First-principles data

formula  space group  system  theory  remark  average volume per atom [Å³ per atom]  lab value
monoclinic Ta2Se  C2/m, No. 12  -  MACE-MPA-0 (machine-learned potential)  -  18.6  Ta2Se (P4/nmm): volume 18.67 Å³/atom (diffraction)
ScMnO3  P21/c  -  r2SCAN meta-GGA  not the ground state  10.4  -
LuScCu2O2Se2  P4mm  at 10 GPa  SevenNet-l3i5 (machine-learned potential)  -  14.2  -
monoclinic Ni3GeSe4  Pc, No. 7  -  r2SCAN meta-GGA  -  19.7  -
orthorhombic ZnCu2GeSTe3  Amm2, No. 38  at 6 GPa  PET-OMat-S (machine-learned potential)  -  23.3  -
tetragonal PdCo4Sc5  P4/mmm, No. 123  -  GGA-PBEsol  -  15.1  -
Sr3V2O8  R-3m  +1.5% biaxial strain in the (0001) plane  GGA-PBEsol  -  14.2  unstrained Sr3V2O8 (R-3m): volume 14.10 Å³/atom (diffraction)
tetragonal SnMg2O4  I-42d, No. 122  -  r2SCAN meta-GGA  -  13.2  -
X2 phase Y2SiO5  -  -  GGA-PBEsol  -  13.2  volume 13.83 Å³/atom (diffraction)
orthorhombic Hf2SSeTe2  Pmm2, No. 25  -  BEEF-vdW  -  29.6  -
trigonal Ga2AuPdZr2  P-3m1, No. 164  P-3m1 ordered phase, 25% dissimilar pairs  GGA-PBEsol  -  17.2  -
tetragonal CoRuZrGe  P4_2/mmc, No. 131  -  MACE-MPA-0 (machine-learned potential)  -  14.7  -
Li2MgI4  Cmmm  -  AM05  -  30.9  -
cubic GaRuMnNb  F-43m, No. 216  under biaxial strain of -4.5% in the (001) plane  MACE-MPA-0 (machine-learned potential)  -  14.2  -
trigonal Cu2AgCo3  P3m1, No. 156  -  GGA-PBEsol  -  11.9  -
tetragonal AlPd2Y3  P4/mmm, No. 123  -  SG4  -  21.6  -
rhombohedral TiSe2  R-3m, No. 166  under biaxial strain of +2.4% in the (0001) plane  r2SCAN+D3(BJ)  -  23.3  unstrained TiSe2 (P-3m1): volume 21.60 Å³/atom (diffraction)
tetragonal PbPd6Sb  P4/mmm, No. 123  -  r2SCAN meta-GGA  -  16.6  -
Cu3BiS4  P-43m  -  MACE-MPA-0 (machine-learned potential)  -  20.5  -
cubic InNbF3  Pm-3m, No. 221  -  r2SCAN meta-GGA  doubtful: two programs disagree under PBEsol  15.8  -
monoclinic Ni3Co3Ge2Si2  Cm, No. 8  -  PET-OMat-S (machine-learned potential)  -  12.5  -
tetragonal Zn3Au5  P4/mmm, No. 123  under biaxial strain of +1.5% in the (001) plane  HSE06 hybrid DFT  -  16.5  -
rhombohedral TlICl6  R-3m, No. 166  -  WC  -  31.4  -
Zn2STe  I-42d  -  Stillinger-Weber (force field)  -  24.2  -
rhombohedral Al3In4As4P3  R3m, No. 160  at 1.5 GPa  r2SCAN meta-GGA  -  24.3  -
LaZrP2  R-3m  -  GGA-PBEsol  -  21.6  -
tetragonal Sn6Si3C  I-4m2, No. 119  at 2 GPa  PET-MAD-S 1.6 (machine-learned potential)  -  25.2  -
tetragonal Cu2NiTaTi  P4/nmm, No. 129  -  GGA-PBEsol  -  13.4  -
orthorhombic PdCoRhV  Pmmm, No. 47  -  GGA-PBEsol  doubtful  12.7  -
trigonal Ge3Si8C  P3m1, No. 156  -  GFN1-xTB (tight binding)  -  20.7  -
β-MoMgO4  -  [100] axis strained uniaxially by +4.5%  r2SCAN meta-GGA  -  13.6  unstrained MoMgO4 (C2/m): volume 13.23 Å³/atom (293 K, diffraction)
orthorhombic GaAgSTe  Ima2, No. 46  at 4.5 GPa  HSE06 hybrid DFT  doubtful: two programs disagree under PBEsol  22.0  -